DFT results

| crystal | symmetry | case | theory | remark | result | lab value |
|---|---|---|---|---|---|---|
| Ir4CuAl5 | P4/mmm, tetragonal | (110) facet, film thickness 8.4 Å | HISS | - | average DOS within approximately ±0.2 eV of the Fermi level 0.295 states/eV per atom | - |
| TaRh3 | P63/mmc | (0001) surface, 8.8 Å film | HSE | - | electron work function 4.72 eV | - |
| Ga5P3As2 | Cm, monoclinic | - | HSE | - | calculated maximum bandgap in the neighbourhood of the Fermi energy 2.067 eV; calculated electronic gap between occupied and empty levels 2.067 eV | GaAs0.4P0.6 (alloy, F-43m): band gap 2.1 eV (300 K) |
| Mg2Cd4S5Se | Cm | neutral Mg interstitial, 36-atom cell | LDA | - | maximum local spin moment 0.000 μ_B | - |
| CaY6Se8 | Fm-3m | neutral Se vacancy (6-fold site), 60-atom cell | GGA-PBEsol | doubtful | average DOS within approximately ±0.4 eV of the Fermi level 0.354 states/eV per atom | - |
| MoSn5 | I4/mcm, tetragonal | neutral Mo vacancy (V_{Mo}), 24-atom supercell, Mo-rich conditions | r2SCAN+D3(BJ) | doubtful | ΔE_f 1.48 eV | - |
| SrBeSbH | P3m1, trigonal | (11-20) facet, film thickness 4.2 Å | r²SCAN | - | conduction band minimum below the vacuum level 2.74 eV | - |
| TaWN2 | P3m1, trigonal | - | HSE03 | - | calculated band-gap energy 0.00 eV | - |
| NiCuZnAl | P4mm, tetragonal | (110) facet, film thickness 8.2 Å | r2SCAN+rVV10 | - | average DOS within approximately ±0.2 eV of the Fermi level 0.373 states/eV per atom | - |
| CsNiBr3 | P6_3/mmc, hexagonal | - | GGA-PBEsol | - | calculated band-gap energy 0.65 eV | - |
| Rh2PdAl3 | P4/mmm | Ni substituting for Pd, 1 in 4 | r²SCAN | - | cell length a 2.954 angstrom; c lattice constant 9.189 angstrom; average bond length at the dopant site (14 nearest neighbors) 2.754 angstrom; atomic volume change ΔΩ/Ω_0 -1.488 % | - |
| K6O2Se | P-31m | (11-20) surface, 6.9 Å film | HSE | - | average distance from each atom to its closest neighbor 2.558 angstrom; distance between the top and bottom atomic planes of the slab 5.613 angstrom; shortest interatomic distance 2.391 angstrom | - |